PBEsol+DMFT gives La$_{2}$Ni$_{3}$ZnSb$_{4}$ (lanthanum nickel zinc antimonide) in P$\bar{4}$m2 a maximum dynamically screened moment of a d shell in the paramagnetic state of 0.040 μB, a largest equal-time local magnetic moment of any d shell of 0.933 μB and a quasi-particle mass in units of the bare band mass of 1.130. PET-MAD-S 1.6 (machine-learned potential) predicts that Pb3 S3 Se1 Zn1 in Pmmm has a formation enthalpy of -0.6 eV atom⁻¹. PBEsol+D3(BJ) gives Hg2 S3 Se3 Zn4 in P3m1 a hole conductivity effective mass (directional harmonic mean) of 0.214 m₀. r2SCAN gives B3 Ga4 N6 P1 in R3m a calculated band-gap energy of 1.2 eV. PBEsol predicts that intermetallic Zr$_{2}$FeIn in P4/mmm has a crystallographic density D$_{x}$ of 7.878 g/cm³, a mean nearest-neighbour distance of 2.816 Å, a lattice parameter along the a axis of 3.157 Å, a cell length c of 7.468 Å and a mean distance d$_{avg}$ of the 13 nearest atoms from the Zr site of 3.006 Å. r2SCAN gives Ge3 S1 Se2 Sn1 Te1 in Pm (46% unlike-species pairs, Pm ordering) (remark: doubtful: it includes the strain energy of another functional's geometry) an energy relative to the Pm ordering with 62% unlike pairs of 14.98 meV atom⁻¹. TM gives HfTiSnS6 in Cm (remark: doubtful: it includes the strain energy of another functional's geometry) a formation enthalpy of -1.2 eV atom⁻¹. r2SCAN predicts that Ca$_{3}$P$_{2}$ (calcium phosphide) in P6$_{3}$/mmc has an average electron effective mass of 1.03 m₀. LDA predicts that Al$_{2}$O$_{3}$ (aluminum oxide) in Pbcn has a calculated minimum vertical band gap of 5.839 eV. Experimentally, Al2O3 (R-3c) has a band gap of 8.8 eV. SevenNet-l3i5 (machine-learned potential) predicts that CrAl12 in Im-3 (remark: without LO-TO splitting) has a highest optical phonon frequency at Γ of 315 cm-1. PBEsol gives Ga8 P7 Sb1 in I$\bar{4}$2m (ε$_{biax}$ = -0.8% in the (001) plane) a mean atomic volume of 21 A^3/atom. GFN1-xTB (tight binding) predicts that Sn$_{9}$Si$_{7}$ (tin silicide) in P3m1 (ε$_{biax}$ = -1.5% in the (0001) plane) has a total energy per atom referenced to zero strain of 3.288 meV atom⁻¹ and an average of the two in-plane principal stresses (tension taken as positive) of -1.038 GPa. r2SCAN+D3(BJ) predicts that MoF$_{6}$ (molybdenum fluoride) in Im$\bar{3}$m (external pressure of 6 GPa) has a lowest Γ-point phonon frequency excluding acoustic modes (imaginary reported as negative) of -129.7 cm-1. PBEsol predicts that Al1 Ga3 P1 Sb3 in R3m (ε$_{biax}$ = +0.5% in the (0001) plane) has a DOS within ~0.2 eV of E$_{F}$ of 0.047 states/eV per atom, a total energy per atom referenced to zero strain of 0.457 meV atom⁻¹ and an average of the two in-plane principal stresses (tension taken as positive) of 0.601 GPa. SevenNet-l3i5 (machine-learned potential) predicts that Ca2SnSe4 in Cmmm has a formation enthalpy of -1.3 eV atom⁻¹. PET-OMAD-S (machine-learned potential) predicts that Cu2 Hg1 S4 Si1 in I$\bar{4}$2m has a mean atomic volume of 19 A^3/atom. PBEsol predicts that intermetallic WCo$_{7}$ in Fm$\bar{3}$m (ε$_{biax}$ = +1% in the (001) plane) has a magnetic moment per atom of 1.0 μB/atom. SevenNet-l3i5+D3(BJ) (machine-learned potential) predicts that C26H17I2NO4 in P-1 has a bulk elastic modulus of 9 GPa. r2SCAN gives intermetallic TaV$_{2}$Rh$_{3}$Ni$_{6}$ in C2/m (ε$_{biax}$ = +1.5% in the (100) plane) a lattice parameter along the a axis of 8.941 Å, a b of 5.190 Å, a cell length c of 6.416 Å, a crystallographic density D$_{x}$ of 10.53 g/cm³, a mean nearest-neighbour distance of 2.549 Å and a shortest Ta nearest-neighbour distance of 2.584 Å. PBEsol predicts that intermetallic YZn$_{2}$Ga$_{6}$ in P6/mmm (in the YAl$_{2}$Ga$_{6}$ lattice) has a DOS within ~0.2 eV of E$_{F}$ of 0.418 states/eV per atom. PBEsol+SOC gives Sc2Pd3ZnSi4 in P-4m2 (on the lattice of Y2Pd3ZnSi4) a calculated band-gap energy of 0.0 eV. r2SCAN predicts that Pb$_{2}$HfZrO$_{6}$ (lead hafnium zirconium oxide) in Fm$\bar{3}$m has a formation enthalpy of -2.7 eV atom⁻¹. HSE06 gives MnInAl2 in I4/mmm (remark: doubtful) a mean atomic volume of 18 A^3/atom. PET-OMat-S (machine-learned potential) gives Mn$_{3}$Ge (manganese germanide) in P6$_{3}$/mmc (external pressure of 4 GPa) a mean atomic volume of 11 A^3/atom. HSE06 gives As2 Ba1 O6 in C2/c a mean atomic volume of 14 A^3/atom. r2SCAN gives intermetallic Ni$_{2}$Cu$_{2}$In$_{5}$Bi in P3m1 a crystallographic density D$_{x}$ of 8.873 g/cm³, a mean nearest-neighbour distance of 2.687 Å, a lattice parameter along the a axis of 4.462 Å, a cell length c of 11.15 Å and a mean distance d$_{avg}$ of the 11 nearest atoms from the Cu site of 2.837 Å. HSE06 gives a two-dimensional crystal of S1 Se3 Sn1 Zr1 (+2% in-plane uniaxial strain perpendicular to the shortest lattice vector, other dimensions fixed) a calculated minimum vertical band gap of 1.394 eV. PBEsol predicts that Al2 Ge1 O6 Zn1 in R3 has a C$_{33}$ of 371.1 GPa, a C$_{44}$ of 91.31 GPa, an isotropic Poisson ratio (VRH) of 0.283, a speed of sound (longitudinal, polycrystalline) of 8.379 km/s, a transverse elastic wave velocity in the polycrystal of 4.611 km/s and a Debye characteristic temperature from elastic data of 730.9 K. PBEsol predicts that intermetallic TiNi$_{2}$Al in Fm$\bar{3}$m (under biaxial strain of +1.6% in the (001) plane, other dimensions fixed) has a DOS within ~0.2 eV of E$_{F}$ of 0.872 states/eV per atom, an average Fermi velocity of 2.957 10⁵ m/s, a total energy per atom referenced to zero strain of 7.175 meV atom⁻¹ and an average of the two in-plane principal stresses (tension taken as positive) of 5.803 GPa. PBEsol predicts that intermetallic Rh$_{2}$Pt$_{3}$Cu$_{2}$ in R3m (external pressure of 8 GPa) has a mean atomic volume of 13 A^3/atom. PBEsol predicts that Fe13Sn3 in Pm-3m has a calculated band-gap energy of 0.0 eV. r2SCANh gives C16H22O8 in P-1 a calculated minimum vertical band gap of 3.601 eV.